## Ga2GeTe in I-42d, no. 122
HSE06 results
computed lowest direct bandgap: 1.13 eV

## Sr2LaN2 in R-3m, no. 166
rev-vdW-DF2 results
interlayer slip barrier per unit area: 0.62 meV/Å²
barrier height for layer gliding (at the higher-barrier gap where there are two): 0.62 meV/Å²

## ZnCoSi2O6 in C2/c, no. 15
HSE06 results
formation energy per atom: -2.4 eV/atom

## Ba2Zn(PO4)2 in C2/m, no. 12
r2SCAN results
mass density: 4.18 g/cm³
energy relative to the most stable decomposition products: 36 meV per atom
cohesive energy: 5.47 eV/atom

## Lu3AlO6 in R-3, no. 148, Na in an interstitial position
r2SCAN, against HSE06's band edges results
position of the defect's donor level below E_CBM: 0.55 eV
ionisation energy of the defect's deepest level with respect to the closer band edge: 0.55 eV

## LuBi3O6 in R-3, Pb on Bi's site
the study of a defect (r2SCAN, against HSE06's band edges) results
defect formation energy for a midgap Fermi level, minimized over the allowed atomic chemical potentials: -0.09 eV

## cubic perovskite BaNbO3 in Pm-3m, no. 221
r2SCAN+rVV10 results
cell volume per atom: 14 Å^3/atom
experimental value: volume 13.18 Å³/atom (diffraction)

## KLiS in P4/nmm, no. 129
r2SCAN results
G-modulus: 19 GPa
modulus of elasticity in tension: 47 GPa

## MoSb3C8N8H20F24 in P1, no. 1
r2SCAN+rVV10 results
incompressibility: 19 GPa

## Sc2Cu5Ga3 in R-3m, no. 166
r2SCAN results
cell volume per atom: 15 Å^3/atom

## AgZnGaS3 in Cm
DD-r2SCANH with spin-orbit coupling results
computed energy gap: 2.3 eV

## Mg7Si8O22(O2) in C2/m, no. 12
HSE06 results
computed energy gap: 5.7 eV

## Zr3Ti2Ga3 in P63/mcm, no. 193
r2SCAN results
cell volume per atom: 19 Å^3/atom
experimental value: volume 18.94 Å³/atom (diffraction)

## BaAuO2 in C2/m
derived from a search for surface states (r2SCAN) results
semi-local surface gap normalised to the bulk value, Eg,surf/Eg,bulk: 92 %

## Y2ScN3 in P-3m1, no. 164, (10-12) slab
r2SCAN results
semilocal electron affinity χ = E_vac − EC: 2.99 eV
ionisation potential from a semi-local functional: 3.43 eV

## PbCd2I6 in R-3, no. 148
r2SCAN+rVV10 results
computed energy gap: 2.8 eV